Computed values

According to DFT-LDA, Cs3HF2 (Immm) has a GH of 11.50 GPa, a Young's modulus E in the Hill approximation of 29.94 GPa, a Hill-averaged Poisson ratio of 0.302, a polycrystalline longitudinal sound velocity of 2.921 km/s and a speed of sound (shear waves, polycrystal) of 1.556 km/s.

According to PET-MAD-S 1.6 (machine-learned potential), InAl4GaN6 (Cm) has a GH of 110.5 GPa, a Young's modulus E in the Hill approximation of 277.6 GPa, an ω_max(Γ) of the simulation cell of 818.1 cm^-1 and an energy of mixing ΔE_mix (reference states: InGa₅N₆ and InAl₅N₆, both in space group Cm) of -6.928 meV atom⁻¹.

At the SevenNet-0+D3(BJ) (machine-learned potential) level, ordered Sb₂Se₁.₅S₁.₅ (Pmn2₁) shows a GH of 12.48 GPa, a Young's modulus E in the Hill approximation of 32.17 GPa, an ω_max(Γ) of the simulation cell of 270.7 cm^-1, an energy of mixing ΔE_mix (reference states: Sb₂Se₃ and Sb₂S₃, both in space group Pnma) of 11.46 meV atom⁻¹ and a Hill-averaged Poisson ratio of 0.289.

According to PET-OMat-S (machine-learned potential), Pt₄CuLa (Cmmm) has a GH of 59.21 GPa, a Young's modulus E in the Hill approximation of 157.5 GPa, an ω_max(Γ) of the simulation cell of 235.6 cm^-1, an energy of mixing ΔE_mix (reference states: LaCu₅ and LaPt₅, both in space group P6/mmm) of -64.34 meV atom⁻¹, a Hill-averaged Poisson ratio of 0.330 and a polycrystalline longitudinal sound velocity of 3.967 km/s.

According to MACE-MPA-0 (machine-learned potential), Ti₂ZrN₃ (C2/c) has a GH of 125.1 GPa, a Young's modulus E in the Hill approximation of 320.4 GPa, an ω_max(Γ) of the simulation cell of 597.2 cm^-1, a Hill-averaged Poisson ratio of 0.281, a polycrystalline longitudinal sound velocity of 8.270 km/s and a speed of sound (shear waves, polycrystal) of 4.567 km/s.

According to PET-OMat-S (machine-learned potential), NiRuGeSi (P2₁) has a GH of 73.75 GPa, a Young's modulus E in the Hill approximation of 194.2 GPa, a Hill-averaged Poisson ratio of 0.317, a polycrystalline longitudinal sound velocity of 5.748 km/s, a speed of sound (shear waves, polycrystal) of 2.977 km/s and an elastic Debye temperature θD of 422.0 K.

At the MACE-MPA-0 (machine-learned potential) level, alpha-quartz GeO₂ (P3₁21) shows a GH of 26.09 GPa, a Young's modulus E in the Hill approximation of 64.64 GPa, an elastic stiffness coefficient c11 of 62.83 GPa, an elastic stiffness coefficient c12 of 23.03 GPa, an elastic stiffness coefficient c13 of 26.75 GPa and an elastic stiffness coefficient c33 of 102.6 GPa. As measured, it has a C11 of 68.1 GPa (single crystal, Brillouin scattering), a C12 of 22 GPa (single crystal, Brillouin scattering), a C13 of 32 GPa (single crystal, Brillouin scattering) and a C33 of 118 GPa (single crystal, Brillouin scattering). As measured, GeO2 (amorphous) has a Young's modulus of 43 GPa. As measured, GeO2 (tetragonal, P42/mnm) has a shear modulus of 150 GPa (isotropic average).

At the PET-OMat-S (machine-learned potential) level, ordered Cd₀.₄Zn₀.₆S₀.₆Te₀.₄ (R3m) shows a GH of 19.52 GPa, a Young's modulus E in the Hill approximation of 51.54 GPa, an elastic stiffness coefficient c11 of 69.64 GPa, an elastic stiffness coefficient c12 of 34.74 GPa, an elastic stiffness coefficient c13 of 32.18 GPa and an elastic stiffness coefficient c33 of 95.72 GPa.

According to PET-OMat-S (machine-learned potential), WSiC₂ (R3m) has a GH of 84.60 GPa, a Young's modulus E in the Hill approximation of 224.7 GPa, an elastic stiffness coefficient c11 of 354.6 GPa, an elastic stiffness coefficient c12 of 182.3 GPa, an elastic stiffness coefficient c13 of 102.1 GPa and an elastic stiffness coefficient c33 of 479.4 GPa.

At the MEAM (force field) level, Ni₄Pd (R-3m) shows a GH of 78.53 GPa, a Young's modulus E in the Hill approximation of 206.7 GPa, an elastic stiffness coefficient c11 of 320.6 GPa, an elastic stiffness coefficient c12 of 137.6 GPa, an elastic stiffness coefficient c13 of 111.9 GPa and an elastic stiffness coefficient c33 of 323.0 GPa.

According to GFN1-xTB (tight binding), SnGe3Si8 (Cm) has a GH of 35.60 GPa, a Young's modulus E in the Hill approximation of 92.77 GPa, a Hill-averaged Poisson ratio of 0.303, a calculated Vickers hardness (empirical relation) of 5.376 GPa, a polycrystalline longitudinal sound velocity of 6.139 km/s and a speed of sound (shear waves, polycrystal) of 3.264 km/s.

At the PET-MAD-S 1.6+D3(BJ) (machine-learned potential) level, Bi2Sb2SSe5 (C2/m) shows a GH of 21.41 GPa, a Young's modulus E in the Hill approximation of 54.00 GPa, an ω_max(Γ) of the simulation cell of 202.8 cm^-1 and a Hill-averaged Poisson ratio of 0.261.

At the PET-OMat-S (machine-learned potential) level, Al₂Ga₄N₃P₃ (P3m1) shows a GH of 59.41 GPa, a Young's modulus E in the Hill approximation of 150.2 GPa, an elastic stiffness coefficient c11 of 184.1 GPa, an elastic stiffness coefficient c12 of 59.78 GPa, an elastic stiffness coefficient c13 of 60.93 GPa and an elastic stiffness coefficient c33 of 229.0 GPa.

According to MACE-MPA-0 (machine-learned potential), SnTiCa₂O₆ (P4/mmm) has a GH of 92.15 GPa, a Young's modulus E in the Hill approximation of 234.0 GPa, an elastic stiffness coefficient c11 of 291.1 GPa, an elastic stiffness coefficient c12 of 125.6 GPa, an elastic stiffness coefficient c13 of 95.55 GPa and an elastic stiffness coefficient c33 of 306.7 GPa.

At the PET-OMat-S (machine-learned potential) level, Nb₃Ta₃CP₅ (R32) shows a GH of 18.28 GPa, a Young's modulus E in the Hill approximation of 52.63 GPa and an ω_max(Γ) of the simulation cell of 656.1 cm^-1.

At the DFT (PBEsol) level, ordered Al₀.₇₅Ga₀.₂₅P₀.₂₅Sb₀.₇₅ (Amm2) (remark: doubtful) shows a GH of 28.47 GPa, a Young's modulus E in the Hill approximation of 73.27 GPa, a Hill-averaged Poisson ratio of 0.287, a calculated Vickers hardness (empirical relation) of 4.299 GPa, a polycrystalline longitudinal sound velocity of 4.747 km/s and a speed of sound (shear waves, polycrystal) of 2.595 km/s.

At the DFT-LDA level, thortveitite-type V₂Cd₂O₇ shows a GH of 28.91 GPa, a Young's modulus E in the Hill approximation of 79.38 GPa, a Hill-averaged Poisson ratio of 0.373, a polycrystalline longitudinal sound velocity of 5.368 km/s, a speed of sound (shear waves, polycrystal) of 2.417 km/s and an elastic Debye temperature θD of 341.8 K.

According to PET-MAD-S 1.6 (machine-learned potential), In4Al3GaAs4Sb4 (R3m) has a GH of 25.75 GPa, a Young's modulus E in the Hill approximation of 66.31 GPa, an elastic stiffness coefficient c11 of 92.11 GPa, an elastic stiffness coefficient c12 of 35.30 GPa, an elastic stiffness coefficient c13 of 28.42 GPa and an elastic stiffness coefficient c33 of 99.96 GPa.

At the EAM (force field) level, A15 AlMo₃ (Pm-3n) shows a GH of 100.5 GPa, a Young's modulus E in the Hill approximation of 260.2 GPa, an elastic stiffness coefficient c11 of 380.7 GPa, an elastic stiffness coefficient c12 of 126.6 GPa, an elastic stiffness coefficient c44 of 85.83 GPa and a Hill-averaged Poisson ratio of 0.295.

At the DFT (PBEsol) level, MgZnAl4O8 (F-43m) shows a GH of 101.5 GPa, a Young's modulus E in the Hill approximation of 259.9 GPa, an elastic stiffness coefficient c11 of 280.1 GPa and an elastic stiffness coefficient c12 of 155.4 GPa.

According to DFT (PBEsol), rock-salt SnTe (Fm-3m) (remark: doubtful) has a GH of 31.79 GPa, a Young's modulus E in the Hill approximation of 78.11 GPa, an elastic stiffness coefficient c11 of 140.5 GPa, an elastic stiffness coefficient c12 of 1.75 GPa, an elastic stiffness coefficient c44 of 17.70 GPa and a Hill-averaged Poisson ratio of 0.229. Experiment gives SnTe (Fm-3m) a shear modulus of 20.8 GPa (isotropic average of measured elastic constants), a Young's modulus of 51.2 GPa (ultrasonic pulse echo), a C11 of 109.3 GPa (cubic, 293 K), a C12 of 2.1 GPa (cubic, 293 K), a C44 of 9.7 GPa (rock salt, 293 K) and a Poisson's ratio of 0.3 (ultrasonic pulse echo).

According to MACE-MPA-0 (machine-learned potential), VTaH (Cm) has a GH of 55.05 GPa and a Young's modulus E in the Hill approximation of 150.3 GPa.

At the SevenNet-0 (machine-learned potential) level, Y3ScHfZrO10 (Cm) shows a GH of 48.40 GPa, a Young's modulus E in the Hill approximation of 130.5 GPa, an ω_max(Γ) of the simulation cell of 697.7 cm^-1, an energy of mixing ΔE_mix (reference states: Y₄HfZrO₁₀ and Sc₄HfZrO₁₀, both in space group Amm2) of 13.07 meV atom⁻¹, a Hill-averaged Poisson ratio of 0.348 and a polycrystalline longitudinal sound velocity of 6.457 km/s.

At the DFT (PBE) level, TiZrBiNaO₆ (Cm) shows a GH of 23.89 GPa, a Young's modulus E in the Hill approximation of 61.14 GPa, an ω_max(Γ) of the simulation cell of 827.9 cm^-1, an energy of mixing ΔE_mix (reference states: NaBiTi₂O₆ and NaBiZr₂O₆, both in space group C2/m) of 2.981 meV atom⁻¹, a Hill-averaged Poisson ratio of 0.280 and a polycrystalline longitudinal sound velocity of 4.088 km/s.